Crystal; Space group; Case; lab value; Method; Calculated VBM–CBM gap [eV]
corundum-type Mg4Ta2O9; P-3c1; +1.2% biaxial strain in the (11-20) plane; -; r2SCAN meta-GGA; 4.79
hexagonal La₂O₃; P3̄m1, trigonal; +3% uniaxial strain along [11-20], other dimensions held; unstrained La2O3 (P-3m1): band gap 6.0 eV (indirect, approximate); HSE06@PBE; 5.59
karelianite (V₂O₃); -; +2.4% uniaxial strain along [0001], other dimensions held; unstrained V2O3 (C2/c): band gap 0.6 eV (at an unstated temperature); r2SCAN+rVV10; 0.00
In₂AlP₃; I4̄m2, tetragonal; -; -; DFT (PBE); 1.15
tetragonal perovskite KNbO₃; -; +0.8% uniaxial strain along [100]; -; r2SCAN+D3(BJ); 1.99
CaHfO₂S; P4/mmm, tetragonal; at 3 GPa; -; HSE06@PBE; 3.94
Al₂NP; P6̄m2, hexagonal; -; -; TPSS; 0.62
MoSSe; P3m1, trigonal; -; MoSSe (P3m1): optical gap 1.68 eV (film, 1 layer, photoluminescence); r2SCAN+rVV10; 0.22
Co₉Ag₂Cu; Pm, monoclinic; -; -; DFT (PBEsol); 0.00
Cd₂SeS; P4/mmm, tetragonal; -; -; LDA (VWN); 0.00
Sr₂InVO₆; P4/mmm, tetragonal; on the lattice of Ba2InVO6; -; HSE03; 0.00
MoNBr; Cmmm, orthorhombic; at 6 GPa; -; DFT (PBEsol); 0.00
InSbSeTe₂; -; nanosheet; -; HSEsol; 0.65
MgHgS₂; R3m, rhombohedral; -3.6% biaxial strain in the (0001) plane, other dimensions held; -; HSE06@PBE; 1.90
Al₂YLuO₆; Pm, monoclinic; -; -; DFT (PBEsol); 3.52
Zn₂SSe; Ima2, orthorhombic; -; -; GLLB-SC; 2.55